Computed values

ordered Sn₀.₂₅Si₀.₂₅Ge₀.₅ (P4̄m2) by PET-MAD-S 1.6 (machine-learned potential) -> mean atomic volume 24.9 Å³ per atom
CuPt-ordered In₀.₅Ga₀.₅Sb (R3m), P = 1 GPa by DFT (r2SCAN) -> mean atomic volume 31.4 Å³ per atom
SrCd₂Ag (P4/mmm) by r²SCAN+D3(BJ) -> mean carrier speed at the Fermi energy 6.214 10⁵ m/s
Ag₂CdTl (Pmm2), -1% strain applied along the [100] axis by PET-MAD-S 1.6 (machine-learned potential) -> total energy per atom referenced to zero strain 0.261 meV/atom, applied uniaxial stress (σ > 0 for tension) -0.416 GPa
Lu₂Ge₂O₅ (P3̄m1), P = 3 GPa by DFT (PBE) -> unit-cell parameter a 3.380 Å, nearest-neighbor distance averaged over all atoms 2.257 Å, minimum first-shell coordination distance d_min of Ge 2.380 Å, longest Ge–neighbour distance in the first coordination sphere 2.405 Å
ordered Sn₀.₂₅Ge₀.₁₂₅Si₀.₆₂₅ (Cm), +2% strain applied along the [100] axis by GFN1-xTB (tight binding) -> mean atomic volume 24.5 Å³ per atom
Be₂RuPt (P4/mmm) by r²SCAN+rVV10 (remark: doubtful: it includes the strain energy of another functional's geometry) -> E_f -0.49 eV atom⁻¹
hcp Ir (P63/mmc), at 10 GPa by GFN1-xTB (tight binding) -> lowest optical phonon frequency at Γ (imaginary shown as negative) 74.25 1/cm
Zr₂WVO₈ (Cmmm) by DFT (r2SCAN) -> DOS near EF (about ±0.4 eV) 0.292 states/eV per atom, spin polarization ratio near the Fermi energy 71.25 %, maximum local spin moment 1.942 μ_B
SiC (R3̄m) by DFT (PBE) -> unit-cell parameter a 3.097 Å, lattice constant c 16.03 Å, ρ 3.001 g/cm3, nearest-neighbor distance averaged over all atoms 1.761 Å, minimum first-shell coordination distance d_min of C 1.613 Å, longest C–neighbour distance in the first coordination sphere 1.613 Å; vs experiment: SiC (moissanite, P63mc): density 3.22 g/cm³ (synthetic)
Hf2MnCo (I4/mmm) by DFT (PBEsol) -> theoretical band gap 0.00 eV
BaSrNiWO₆ (F4̄3m), uniaxial ε_[001] = +1.6%, ε⊥ = 0 by DFT (r2SCAN) -> theoretical band gap 2.38 eV
Y₂Ga₃AlN₆ (Cm) by PET-OMAD-S (machine-learned potential) (remark: without LO-TO splitting) -> ω_max(Γ) 707 1/cm
MgCd₂ZnS₄ (Cm) by DFT (r2SCAN) -> ρ 3.964 g/cm3, nearest-neighbor distance averaged over all atoms 2.416 Å, unit-cell parameter a 13.42 Å, cell parameter along the b axis 4.020 Å, lattice constant c 6.980 Å, angle β between the conventional lattice vectors a and c 99.89 deg
BaSrTi₂O₆ (Fm3̄m), biaxial ε∥ = +1%, (001) plane by MACE-MPA-0 (machine-learned potential) -> mean atomic volume 12.9 Å³ per atom
PtS₂, free-standing 2D crystal by MACE-MPA-0 (machine-learned potential) -> lowest optical phonon frequency at Γ (imaginary shown as negative) 285.0 1/cm
Mn₂Ir₂SnSi (Pmn2₁), biaxial ε∥ = +1%, (001) plane by DFT (PBE) -> mean atomic volume 16.0 Å³ per atom
cubic perovskite BaRuO3 (Pm-3m) by optB86b-vdW -> spin polarization ratio near the Fermi energy 2.08 %
Sr₂ZnP₂ (Ibam) by PET-OMat-S (machine-learned potential) -> lowest optical phonon frequency at Γ (imaginary shown as negative) 76.17 1/cm
CrNb₃S₆ (P6₃22), in the ferromagnetic phase by SCAN -> magnetization M 0.30 μB per atom; vs experiment: CrNb3S6 (hexagonal Nb3CoS6 type, P6322): saturation moment per atom 0.32 μB (single crystal, 2 K, SQUID magnetometry)
Sr₂ZrTiO₆ (Pmm2) by rigid-ion Morse (force field) (remark: doubtful) -> mean atomic volume 13.3 Å³ per atom
PbCdGeSe₄ (I4̄) by PBE0@PBE -> theoretical minimum direct band gap 3.152 eV
hexagonal-diamond Ge, uniaxial ε_[112̄0] = +2.4%, ε⊥ = 0 by AM05 -> total energy per atom referenced to zero strain 5.012 meV/atom, applied uniaxial stress (σ > 0 for tension) 2.885 GPa
A-type Sc₂O₃, +2.4% strain applied along the [112̄0] axis by DFT (PBEsol) -> total energy per atom referenced to zero strain 0.457 meV/atom, applied uniaxial stress (σ > 0 for tension) 0.853 GPa